Computed values

1. orthorhombic Co2Rh2NiAg in Amm2: DFT-PBEsol volume 12.6 Å³ per atom
2. monoclinic Sr2Cu2Cr2TeS5 in Pm: PET-OMat-S (machine-learned potential) volume 20.8 Å³ per atom
3. BeCd3SeTe3 in Amm2: DFT-HSE06 volume 30.2 Å³ per atom
4. triclinic C6H5BrN2 in P-1: r2SCAN+D4 volume 12.3 Å³ per atom
5. rhombohedral Bi2Se3 in R-3m, -1.5% uniaxial strain along [1-100]: HSE06+D3 volume 28.9 Å³ per atom [observed: unstrained Bi2Se3 (R-3m): volume 28.38 Å³/atom (diffraction)]
6. triclinic C7H7ClN2O in P-1: rVV10 volume 9.9 Å³ per atom
7. tetragonal CuGaCl4 in I-4: PBEsol+U volume 25.1 Å³ per atom [observed: CuGaCl4 (P-42c): volume 24.90 Å³/atom (288 K, diffraction)]
8. tetragonal Ni5GaP in P4/mmm, -2% biaxial strain in the (100) plane: DFT (LDA) volume 10.6 Å³ per atom
9. orthorhombic BaZnMnO4 in Fmm2: DFT-r2SCAN volume 13.5 Å³ per atom
10. orthorhombic Fe8Co3Pt2Ni3 in Amm2, -0.8% biaxial strain in the (100) plane: DFT-PBEsol volume 11.4 Å³ per atom
11. HBr phase III in Cmc21: DFT (LDA) volume 18.4 Å³ per atom [observed: volume 23.36 Å³/atom (diffraction)]
12. Rh5Cu2 in Immm, +1.2% uniaxial strain along [001]: DFT-r2SCAN volume 13.2 Å³ per atom
13. tetragonal K3TaSe4 in I-42m: DFT-r2SCAN volume 41.6 Å³ per atom
14. trigonal Sc2C in P-3m1, -0.75% biaxial strain in the (0001) plane: OFR2 volume 17.5 Å³ per atom
15. trigonal Si3C2Sn in P3m1: BEEF-vdW volume 15.6 Å³ per atom
16. trigonal Li2ReI6 in P-31m: rVV10 (remark: not the ground state) volume 32.8 Å³ per atom